alpha-PdCl2 (Pnnm)
functional: DFT-r2SCAN
energy of formation: -0.64 eV per atom
experiment: formation enthalpy -189.9 kJ/mol, or -0.6561 eV/atom (298 K)

Na3NiF6 (C2/m)
functional: r2SCAN+U
remark: the magnetic order is undecided
largest atomic moment: 1.74 μB
magnetisation: 0.09 T
lead of parallel spins over the best other order: 0.0 meV per magnetic atom

Ba2PbTiO6 (Fm-3m)
functional: DFT-PBE
bulk modulus: 131 GPa

CaRhIn (Pnma)
functional: DFT-r2SCAN
energy of formation: -0.61 eV per atom

Cs2RbLu3O6 (Cmcm)
functional: DFT-HSE06
calculated least direct gap: 4.62 eV
density: 7.78 g/cm³
energy above competing phases: 10 meV/atom

Zn2Fe3O8 (R-3m)
functional: r2SCAN+U
largest atomic moment: 3.41 μB
magnetisation: 0.99 T
lead of parallel spins over the best other order: 5 meV per magnetic atom

Li13Zn5Si2 (R3m)
functional: DFT-PBE
energy of formation: -0.20 eV per atom

L12 LuPt3 (Pm-3m)
functional: DFT-r2SCAN
volume: 16.6 Å³ per atom
experiment: volume 16.33 Å³/atom (diffraction)

AgBO2 (P2_1/c)
functional: r2SCAN+rVV10
volume: 12.3 Å³ per atom

LaCuSbF (P4/nmm)
functional: DFT-r2SCAN
density: 7.24 g/cm³
energy above competing phases: 53 meV/atom
cohesive energy: 4.80 eV/atom
states at Fermi level: 0.05 per eV per atom

WRh3 (P63/mmc)
functional: DFT-r2SCAN
energy of formation: -0.28 eV per atom

Na2CaO2 (C2/c)
functional: DFT-r2SCAN
volume: 15.6 Å³ per atom

NaBa2OsO6 (Fm-3m)
functional: r2SCAN+rVV10
energy of formation: -2.27 eV per atom

CsPb2Br5 (Cmmm)
functional: DFT-HSE06
calculated band gap: 2.58 eV
experiment: CsPb2Br5 (tetragonal layered, I4/mcm): optical gap 3.54 eV (powder, solid-state electronic absorption)

Sr2LuVO6 (Cmc21)
functional: DFT-r2SCAN
volume: 15.3 Å³ per atom

NaLuHf2O6 (R3)
functional: DFT-r2SCAN
energy of formation: -3.51 eV per atom